Computed values

According to LDA, tetragonal O2SnZn (space group P4mm) has a volume of 16.1 Å³/atom.
At the PBE level, tetragonal InN4ScY2 (space group I-4m2) (+1.5% biaxial strain in the (001) plane) shows a volume of 13.9 Å³/atom.
At the PET-MAD-S 1.6 (machine-learned potential) level, orthorhombic Ge3PdPt5 (space group Amm2) (at 8 GPa) shows a volume of 14.9 Å³/atom.
According to PBE, monoclinic BaFe4P4Zr (space group C2/m) (-0.8% biaxial strain in the (100) plane) has a volume of 15.0 Å³/atom.
At the PET-OMat-S (machine-learned potential) level, Al7N2P3As2 (space group Imm2) shows a volume of 17.9 Å³/atom.
According to MACE-MPA-0 (machine-learned potential), TiNbAl4 (space group Amm2) has a volume of 15.9 Å³/atom.
At the PBE+D3(BJ) level, zincblende BeSe (space group F-43m) (-3.6% uniaxial strain along [111]) shows a volume of 16.3 Å³/atom.
According to PBEsol, Ge3C (space group P3m1) has a volume of 17.1 Å³/atom.
According to PET-OMAD-S (machine-learned potential), monoclinic HgSSe2TeZn3 (space group Pm) has a volume of 24.4 Å³/atom.
At the PET-OMAD-S (machine-learned potential) level, monoclinic Al7As8Ga (space group C2/m) shows a volume of 18.2 Å³/atom.
At the MACE-MPA-0 (machine-learned potential) level, trigonal O6STiY (space group P312) shows a volume of 11.3 Å³/atom.
According to PET-OMat-S (machine-learned potential), tetragonal AsIn4P2Sb (space group I-42m) has a volume of 29.6 Å³/atom.
At the r2SCAN level, cubic Al2AsP (space group F-43m) shows a volume of 21.7 Å³/atom.
At the rev-vdW-DF2 level, orthorhombic SeTeW (space group Pnma) shows a volume of 23.4 Å³/atom.
According to PBEsol, ilmenite-type ZnTiO3 (space group R-3) has a volume of 10.3 Å³/atom.
According to r2SCAN, trigonal C2N2Nb3Zr (space group P-3m1) (P-3m1 order with 25% unlike pairs) has a volume of 11.3 Å³/atom.
According to PBE, tetragonal CoLi2MnP2 (space group P-4m2) (+0.5% biaxial strain in the (001) plane) has a volume of 13.5 Å³/atom.
According to LDA, hexagonal BP (space group P-6m2) (started as P-6m2) has a volume of 15.5 Å³/atom. When BP (F-43m) is measured, the volume is 11.77 Å³/atom (diffraction).
At the MACE-MPA-0 (machine-learned potential) level, orthorhombic MoNbSi6W (space group Imm2) (at 4 GPa) shows a volume of 13.7 Å³/atom.
According to SevenNet-0 (machine-learned potential), tetragonal Hf2KO6Sc (space group I-42m) has a volume of 12.8 Å³/atom.
At the PBEsol level, cubic inverse perovskite Ba3NSb shows a volume of 32.4 Å³/atom.
According to r2SCAN, Ga2AlSb3 (space group P3m1) has a volume of 29.0 Å³/atom.
At the PBE level, MgCo6Ge3Si3 (space group P-6m2) (at 6 GPa) shows a volume of 12.2 Å³/atom.
According to PET-OMat-S (machine-learned potential), hexagonal Co6IrNi (space group P-6m2) has a volume of 11.4 Å³/atom.